Calculated properties

Crystal & Space group & System & Method & Remark & Result & expt. \\
\hline
TiMoSi & #46 & substitutional Al on the Si site, 1/8 substitution & MACE-MPA-0 (machine-learned potential) & - & substitution energy E$_{sub}$ 1.23 eV & - \\
ScGaS$_{3}$ & #156 & - & LDA & - & calculated energy band gap 1.07 eV & - \\
VSiC2 & P3m1 & neutral Si-on-C antisite (next to 4 V), 32-atom cell, from the pure elements & LAK & doubtful: it includes the strain energy of another functional's geometry & defect formation enthalpy ΔH$_{f}$ 3.32 eV & - \\
CsRbNa2Be2F8 & P3 & - & MS2 & - & E$_{f}$ -3.03 eV per atom & - \\
In$_{4}$S$_{4}$TeSe & #1 & - & rev-vdW-DF2 & - & In$_{2}$S$_{2}$Se–In$_{2}$S$_{2}$Te mixing energy (C2 endmembers as reference) 1.629 meV per atom & - \\
EuGe2-type CaSi$_{2}$ & - & (11-20) surface plane, 15.5 Å thin film & PBEsol & - & WF 3.97 eV & - \\
In2Ga2AlAs5 & R3m & Zn substituting for Ga (site 2 of 2), 1 in 8 & PBE & - & a-axis lattice constant 4.173 Å; unit cell dimension c 51.50 Å; mean dopant-site bond length (CN = 4) 2.505 Å; change in cell volume per atom -0.376 % & - \\
Si3GeO8 & Cmmm & neutral O vacancy (site 2 of 3), 24-atom cell, from the pure elements & PBE & - & defect formation enthalpy ΔH$_{f}$ 4.52 eV & - \\
Sc$_{2}$AlN$_{3}$ & #71 & - & PBE & - & E$_{f}$ -1.65 eV per atom & - \\
fct CoPt & - & (110) surface plane, 11.3 Å thin film & MEAM (force field) & - & surface energy 2.38 J m-2 & - \\
Cs$_{2}$LiIrC$_{6}$N$_{6}$ & #225 & neutral vacancy on the N sublattice, supercell size: 32 atoms & PBEsol & doubtful: the cell's symmetry or starting geometry may have kept it from a lower structure & mean outward relaxation of the nearest neighbours around the defect -0.110 Å; greatest distance moved by any host atom 0.281 Å & - \\
TaNbAsP & #44 & (010) surface plane, 3.4 Å thin film & PET-OMat-S (machine-learned potential) & - & surface energy 1.80 J m-2 & - \\
WMoC & #156 & (11-20) surface plane, 7.6 Å thin film & PBEsol & - & mean nearest-neighbour distance 2.059 Å; z$_{max}$ − z$_{min}$ of the slab's atomic positions 6.216 Å; closest atom–atom distance 2.023 Å & - \\
ordered MoSe$_{1.5}$Te$_{0.5}$ & #26 & - & HSE06@PBE & - & calculated lowest direct bandgap 1.334 eV & MoSe1.5Te0.5 (alloy, P63/mmc): optical gap = 1.42 eV (1 layer, photoluminescence peak) \\
TaWSi4 & Cmmm & - & PBE & doubtful: it includes the strain energy of another functional's geometry & E$_{f}$ -0.38 eV per atom & - \\
TiNbO$_{4}$ & #119 & (100) surface plane, 7.8 Å thin film & PBEsol & - & WF 3.83 eV & - \\
ordered ZnS$_{0.75}$Te$_{0.25}$ & #38 & - & optB88-vdW & - & V/N 22.9 Å³/atom & - \\
In$_{2}$AlGaAsSb$_{3}$ & #38 & - & PBEsol & - & B$_{0}$ 50 GPa & - \\
ordered SnS$_{1.75}$Te$_{0.25}$ & #160 & substitutional Bi on the Sn site (next to 6 S), 1/8 substitution & revPBE+D3(BJ) & doubtful: it includes the strain energy of another functional's geometry & substitution energy E$_{sub}$ 1.26 eV & - \\
MgTiO$_{3}$ & - & neutral Ti on the Mg site in a sheet, supercell size: 30 atoms & r2SCAN & doubtful & largest local magnetic moment (spin contribution) 0.539 μB & - \\
2H-InAs & - & (10-10) surface plane, 3.8 Å thin film & PBE & - & ionization potential 5.05 eV & InAs (F-43m): ionisation energy = 5.3 eV (photoemission threshold) \\
CoSi & - & slab model of the (001) surface, ≈9 Å thick, Co → Pd substitution at the outermost Co sites & r2SCAN & - & DOS at the Fermi level 0.324 states/eV per atom & - \\
zinc-blende GaP & #216 & (110) surface plane, 3.9 Å thin film & PBEsol & - & surface energy 0.70 J m-2 & surface energy = 1.9 J/m² (zinc-blende, (110) face) \\
AgCuAl$_{2}$ & #8 & (010) surface plane, 4.4 Å thin film & PBE+D3(BJ) & - & WF 4.20 eV & - \\
CoPtNi & #10 & (001) surface plane, 12.8 Å thin film & PBE & - & density of states within about 0.2 eV of the Fermi energy 1.258 states/eV per atom; spin polarisation near the Fermi level -67.75 %; largest local magnetic moment (spin contribution) 1.914 μB & - \\
Be3CuO4 & Amm2 & - & PBE & - & density of states within about 0.4 eV of the Fermi energy 0.270 states/eV per atom; spin polarisation near the Fermi level -58.28 %; largest local magnetic moment (spin contribution) 0.572 μB & - \\
MnNi$_{3}$ & - & slab model of the (111) surface, ≈8 Å thick, Ni → Pd substitution at the outermost Ni sites & PBEsol & - & mean nearest-neighbour distance 2.468 Å; out-of-plane distance between the outermost atoms 6.495 Å; nearest-neighbour distance from a substitution site to the rest of the slab 2.488 Å & - \\
NaGeI$_{3}$ & #11 & - & PBE0@PBE & - & calculated energy band gap 3.19 eV & - \\
La2YScO6 & Cm & - & r2SCAN & - & V/N 14.6 Å³/atom & - \\
Al$_{3}$PAsSb & #156 & neutral O interstitial, 24-atom supercell, referenced to the pure elements & TPSS & doubtful: it includes the strain energy of another functional's geometry & defect formation enthalpy ΔH$_{f}$ -2.28 eV & - \\
Co & Fm-3m & - & MEAM (force field) & - & B$_{0}$ 195 GPa & bulk modulus = 182 GPa (300 K) \\
ordered PtGe$_{0.375}$Si$_{0.625}$ & #6 & neutral vacancy on the Ge sublattice (next to 2 Ge and 6 Pt), 32-atom supercell, referenced to the pure elements & MS2 & doubtful: it includes the strain energy of another functional's geometry & defect formation enthalpy ΔH$_{f}$ 0.98 eV & - \\